Calculated properties

DD-RSH-CAM+SOC predicts that LaAgOSe (P4/nmm) (+2% axial strain along [001] at fixed cross-section) has a computed smallest direct gap of 2.420 eV.
DD-RSH-CAM predicts that Mg3SSe2 (Immm) (pressure: 10 GPa) has a computed smallest direct gap of 3.451 eV.
In experiments on unstrained TiIrSb (F-43m), the smallest direct gap is 2.4 eV (powder, diffuse reflectance). PBEsol gives TiIrSb (F-43m) (cell parameters taken from TiIrBi) a computed smallest direct gap of 1.620 eV.
HSE06 gives BaHSCl (P63mc) a computed smallest direct gap of 5.079 eV.
HISS predicts that MgHg2Te3 (I-4m2) (cell parameters taken from CdHg2Te3) has a computed smallest direct gap of 1.112 eV.
HSE06 gives Mg2Cd3S5 (R-3m) (-1% biaxial strain in the (10-10) plane) a computed smallest direct gap of 2.407 eV.
PBEsol predicts that AgCuZnTiSe4 (I-4) has a computed smallest direct gap of 1.082 eV.
HSE06 gives ordered Mg0.25Zn0.25Cd0.5Te (Cm) (+1.5% (010) biaxial strain) a computed smallest direct gap of 1.798 eV.
HSE06+D3 gives SiF4 (silicon tetrafluoride) (I-43m) (pressure: 4 GPa) a computed smallest direct gap of 11.18 eV.
r2SCAN+rVV10 gives ordered Ba3Mg0.5Zn0.5Se4 (R32) a computed smallest direct gap of 2.165 eV.
In the lab, unstrained Al4SiC4 (hexagonal wurtzite-type Al4SiC4, P63mc) shows a smallest direct gap of 3.2 eV (phase modulated spectroscopic ellipsometry). HSE06 gives α-Al4SiC4 (+2.25% axial strain in the [11-20] direction) a computed smallest direct gap of 2.660 eV.
HSE03 gives BeCu2Cl4 (I-42m) (at 16 GPa) a computed smallest direct gap of 4.290 eV.
rVV10 predicts that Y2H2SeS3 (Pm) (-1.5% axial strain in the [010] direction) has a computed smallest direct gap of 2.068 eV.
HSE06 predicts that ordered CaCuAs0.5Sb0.5 (P-6m2) (remark: doubtful) has a computed smallest direct gap of 0.571 eV.
PBEsol+U predicts that ZnCN2 (zinc cyanamide) (R-3m) (-1.6% (11-20) biaxial strain) has a computed smallest direct gap of 3.666 eV.
HSE06 gives ordered Cd0.6Hg0.4S (I-4m2) a computed smallest direct gap of 1.279 eV.
PBEsol gives AgCuAl2S4 (I-42m) a computed smallest direct gap of 1.299 eV.
HSE06 gives ordered Na2ZrSe1.5S1.5 (Cm) a computed smallest direct gap of 1.960 eV.
LDA gives PdPbF6 (R-3) a computed smallest direct gap of 1.690 eV.
When GaAl2N3 (alloy, P63mc) is measured, the band gap is 4.87 eV (film, optical transmittance and reflectance). LDA predicts that GaAl2N3 (P-3m1) has a computed smallest direct gap of 4.082 eV.
HSE06+D3(BJ) gives N2SeS2O2 (C2/c) (pressure: 2 GPa) a computed smallest direct gap of 2.276 eV.
HSE06+D3(BJ) predicts that Hf2TiSe6 (P-3m1) has a computed smallest direct gap of 0.661 eV.
B1WC gives Rb2TiBr6 (rubidium hexabromotitanate(IV)) (I4/m) (cell parameters taken from Rb2ZrBr6) a computed smallest direct gap of 2.658 eV.
Experimentally, AlN (F-43m) has a smallest direct gap of 5.93 eV (film, spectroscopic ellipsometry). HSE12 predicts that AlN (Fm-3m) has a computed smallest direct gap of 7.768 eV.
HSE06+D3(BJ) predicts that Na2HOCl (P4mm) has a computed smallest direct gap of 5.726 eV.
HSE12+SOC gives ordered Ga0.4Sc0.6N (R3m) a computed smallest direct gap of 3.687 eV.
HSE06 gives LiSn2I5 (C2) (+1% axial strain in the [100] direction) a computed smallest direct gap of 1.930 eV.
HISS gives Cd2PbS2Te (Imm2) a computed smallest direct gap of 2.352 eV, a hole conductivity effective mass (directional harmonic mean) of 0.751 m_0, a Hill shear modulus of 9.66 GPa, a polycrystalline Young's modulus (Hill) of 26.45 GPa, a ν (Hill average) of 0.369 and a polycrystalline longitudinal elastic wave velocity v_l of 2.841 km/s.
Measurements on ZrS3 (P21/m) find a smallest direct gap of 2.57 eV (ZrSe3 type, single crystal, E perpendicular to b, optical absorption). LDA predicts that ZrS3 (zirconium trisulfide) (P21/m) has a computed smallest direct gap of 0.981 eV.
N12 predicts that Al3As2P (Imm2) has a computed smallest direct gap of 1.631 eV.
r²SCAN predicts that FrBiBr6 (R-3) (+2.25% (11-20) biaxial strain) has a computed smallest direct gap of 0.485 eV.
HISS predicts that ordered Mg0.25Cd0.75Se0.25Te0.5S0.25 (Pm) has a computed smallest direct gap of 1.575 eV.